[r²SCAN] ordered GaTe₀.₅S₀.₅, nanosheet (remark: doubtful): electron affinity = 3.7 eV
[PBE0@PBE] ordered Sn₀.₅Ge₀.₅O₂ (#113): calculated min. direct gap = 3.521 eV
[PBE0@PBE] K₂PtCl₄ (potassium tetrachloroplatinate) (#123), Sb-for-Pt substitution (Sb_Pt), 1 in 4: calculated largest spacing between adjacent energy levels near the Fermi level = 2.378 eV, calculated ε(lowest unoccupied) − ε(highest occupied) = 2.378 eV, net spin magnetic moment per cell = 1 Bohr magnetons, maximum local spin moment = 0.298 Bohr magnetons
[r²SCAN] Pb₃ZrTi₂O₉ (#6): lattice parameter a = 5.839 Å, b-axis length = 3.981 Å, c-axis lattice parameter = 8.983 Å, crystallographic density Dx = 7.841 g/cc, mean NN distance = 2.026 Å, conventional unit-cell parameter β = 104.9 deg
[DFT-LDA] YBiI6 (R3), sheet, 1 layer: electron affinity = 3.7 eV
[r²SCAN] Bi5SbTe3Se6, sheet: formation enthalpy = -0.3 eV atom⁻¹
[GGA-PBEsol] RuO₂ (ruthenium dioxide) (#136), (001) slab, 10.8 Å film: surface formation energy = 2.0 J/m2
[HSE06@PBE] K2ClI (R-3m), (11-20) surface, 6.8 Å film: calculated min. direct gap = 4.569 eV
[GGA-PBE] LiGaSe₂ (lithium gallium selenide) (#160), (112̄0) slab, 4.1 Å film: surface formation energy = 0.2 J/m2
[PET-MAD-S 1.6 (machine-learned potential)] TaNbC (#156), (112̄0) slab, 4.7 Å film: surface formation energy = 3.5 J/m2
[PBE+D3(BJ)] AsPI6 (R3): orientationally averaged effective hole mass (harmonic average) = 0.980 m_e, G_Hill = 10.21 GPa, Young's modulus (Voigt–Reuss–Hill average) = 24.87 GPa, maximum zone-centre vibrational frequency of the computational cell = 248.3 cm-1, ΔE_mix vs. R3̄ PI₃ and R3̄ AsI₃ = 3.275 meV/atom
[DFT-LDA] Li₂IrReO₆ (#148), (112̄0) slab, 10.3 Å film (remark: doubtful: it includes the strain energy of another functional's geometry): surface formation energy = 1.7 J/m2
[DFT-LDA] B2 CoFe, (110) slab, 6.0 Å film: D(E) averaged from about 0.2 eV below to about 0.2 eV above EF = 0.886 states/eV per atom, near-EF spin polarization = -55.06 %, maximum local spin moment = 2.744 Bohr magnetons
[r²SCAN] ordered HfTe₁.₅S₁.₅, Se-for-Te substitution (Se_Te) (site 3 of 3) in a sheet, under +1% of biaxial strain in its plane, 1 in 12 (remark: doubtful: it includes the strain energy of another functional's geometry): substitution energy E_sub = -0.6 eV
[MACE-MPA-0 (machine-learned potential)] beta-germanium nitride, neutral N self-interstitial (Nᵢ), 28-atom cell, Ge-rich: ΔEf = 4.1 eV
[rev-vdW-DF2] TiPt₂S₂Se₄ (#8), nanosheet, 1 layer: orientationally averaged effective hole mass (harmonic average) = 0.288 m_e
[GGA-PBEsol] LaCrGe₃ (#194), W-for-Cr substitution (W_Cr), 16.7% W: lattice parameter a = 6.147 Å, c-axis lattice parameter = 5.678 Å, average of the 6 shortest interatomic distances from the doping site = 2.559 Å, relative change in volume per atom = 1.157 %
[r²SCAN] B2 AlNi (#221), (110) slab, 4.1 Å film: workfunction = 4.9 eV [lab value: work function 4.8 eV (single crystal, (110) face)]
[r²SCAN] Li4SeSO8 (P-1): crystallographic density Dx = 2.590 g/cc, mean NN distance = 1.663 Å, lattice parameter a = 5.038 Å, b-axis length = 8.337 Å, c-axis lattice parameter = 8.563 Å, average distance from S to its 4 nearest neighbors = 1.481 Å
[SevenNet-l3i5 (machine-learned potential)] NiAs-type AuSn: volume = 24 Å^3/atom [lab value: volume 22.35 Å³/atom (diffraction)]
[GGA-PBEsol] ordered Sn₁.₅Ge₁.₅C (#160): crystallographic density Dx = 5.920 g/cc, mean NN distance = 2.004 Å, lattice parameter a = 7.756 Å, c-axis lattice parameter = 9.659 Å, mean nearest-neighbour (NN) separation for carbon = 1.387 Å, mean nearest-neighbour (NN) separation for germanium = 2.144 Å
[DFT-LDA] NiTeSe (#156), (112̄0) slab, 9.3 Å film: D(E) averaged from about 0.2 eV below to about 0.2 eV above EF = 0.539 states/eV per atom
[DFT-LDA] zinc blende copper(I) chloride (#216), (110) slab, 9.4 Å film: calculated min. direct gap = 1.132 eV [lab value: bulk CuCl (F-43m): band gap 3.4 eV (0 K)]
[SevenNet-0+D3(BJ) (machine-learned potential)] HfZrTi2O8 (C222): volume = 13 Å^3/atom
[GGA-PBE] Cd₂ZnS₂Se (#44), (010) slab, 6.1 Å film: electron affinity = 3.8 eV
[GGA-PBEsol] AuCu3-type YIn3 (Pm-3m), (111) surface, 5.3 Å film: D(E) averaged from about 0.2 eV below to about 0.2 eV above EF = 0.778 states/eV per atom
[rSCAN] NbWSi₄ (#12), (100) slab, 4.0 Å film (remark: doubtful: it includes the strain energy of another functional's geometry): surface formation energy = 2.2 J/m2
[r²SCAN] YSc2InN4 (P2/m): calculated largest spacing between adjacent energy levels near the Fermi level = 1.195 eV, calculated ε(lowest unoccupied) − ε(highest occupied) = 1.195 eV
[GGA-PBEsol] Ti₃Ta₃Al₂C₄ (#156), Ag-for-Ti substitution (Ag_Ti) (site 3 of 3), 16.7% Ag: D(E) averaged from about 0.4 eV below to about 0.4 eV above EF = 0.337 states/eV per atom
[GGA-PBE] LiInO2 (I41/amd): lattice parameter a = 4.375 Å, c-axis lattice parameter = 9.517 Å [lab value: a = 4.316, c = 9.347 Å (tetragonal, α-LiFeO2 type, X-ray diffraction)]
[PBE+rVV10L] Bi₂Ta₃NbGe₄Sb₂ (#107): D(E) averaged from about 0.4 eV below to about 0.4 eV above EF = 0.304 states/eV per atom
[GGA-PBEsol] ordered Ge₀.₁Si₀.₉ (#160), P-for-Si substitution (P_Si) (site 4 of 9), 1 in 36: substitution energy E_sub = 0.1 eV